According to LDA, CdSnO2 (P4mm) has a computed smallest direct gap of 1.062 eV.

At the GGA-PBEsol level, BiScO3 (#62) (remark: doubtful) shows a hole mass (harmonic mean over directions) of 1.035 m_e.

At the MS2 level, Y2Sc2InN5 (#1) (P1 ordering, 63% unlike pairs) shows a mean electron effective mass of 0.36 electron masses.

At the GGA-PBEsol level, Ti8Al4CN3 (#10) (+3% (001) biaxial strain, out-of-plane dimension fixed) shows a computed band gap of 0.0 eV.

According to GGA-PBEsol, SnGe (C2/m) (+1.5% biaxial strain in the (010) plane) (remark: without LO-TO splitting) has a highest zone-center phonon frequency of 159 cm⁻¹.

According to WC, Li3La (#123) (remark: doubtful: it includes the strain energy of another functional's geometry) has an energy relative to the Fm-3m structure of 73.22 meV/atom.

At the MACE-MPA-0 (machine-learned potential) level, Sn3Si5 (P-43m) (+1.2% uniaxial strain along [111]) (remark: without LO-TO splitting) shows a highest zone-center phonon frequency of 364 cm⁻¹.

According to LDA, BaSrZrPbO6 (#47) has a volume of 15 Å³ per atom.

At the MACE-MPA-0 (machine-learned potential) level, BaTaPO2 (#123) shows a volume of 18 Å³ per atom.

At the GGA-PBEsol level, a 2D form of FeSe (remark: doubtful) shows a work function of 4.4 eV.

According to PET-OMat-S (machine-learned potential), ScAlN2 (P4/mmm) (+2% uniaxial strain along [100], other dimensions held) (remark: without LO-TO splitting) has a highest zone-center phonon frequency of 621 cm⁻¹.

According to GGA-PBEsol, Hg2STe (#156) (remark: without LO-TO splitting) has a highest zone-center phonon frequency of 236 cm⁻¹.

According to GGA-PBE, CrN (#139) has a largest spin moment on one atom of 2.339 μB. Experiment gives CrN (NaCl type) an ordered moment of 2.4 μB (for Cr, low temperature, neutron diffraction).

According to RPBE, ω-Nb (#191) has a density of states within about 0.2 eV of the Fermi level of 1.005 states/eV per atom and a mean Fermi velocity of 4.504 10⁵ m/s.

At the GGA-PBEsol level, Pt2AuAg (#25) shows a volume of 16 Å³ per atom.

At the GGA-PBE level, LuGaO3 (#194) ((11-20) biaxial strain, ε = -1.6%) (remark: doubtful) shows an energy relative to the unstrained cell of 5.285 meV/atom.

At the BLYP level, MoCo2 (#227) (remark: doubtful: it includes the strain energy of another functional's geometry) shows a formation energy of 0.1 eV per atom.

According to GGA-PBEsol, GeSi5C6 (#156) has a mean electron effective mass of 0.46 electron masses.

At the GGA-PBEsol level, Cs2CrCl4 (I4/mmm) (-1% biaxial strain in the (001) plane) shows a strain normal to the (001) plane of 0.578 %.

At the PBE+D4 level, Ga3AlP3As (#8) ((001) biaxial strain, ε = +0.8%) shows a computed smallest direct gap of 1.370 eV.

According to GGA-PBE, anatase TiO2 (#141) (under 4.5 GPa) has a volume of 11 Å³ per atom. Experimentally, TiO2 (I41/amd) at ambient pressure has a volume of 11.36 Å³/atom (diffraction).

At the GGA-PBEsol level, Mn5Co3 (#139) shows a density of states within about 0.2 eV of the Fermi level of 1.566 states/eV per atom, a spin polarisation near the Fermi level of 3.05 % and a largest spin moment on one atom of 0.233 μB.

According to PBE0@PBE, a 2D form of SrPbPCl has a computed smallest direct gap of 2.784 eV.

According to GGA-PBEsol, Cd2SSe (P4/mmm) has a lowest optical phonon at the zone centre (negative if imaginary) of 25.23 cm⁻¹.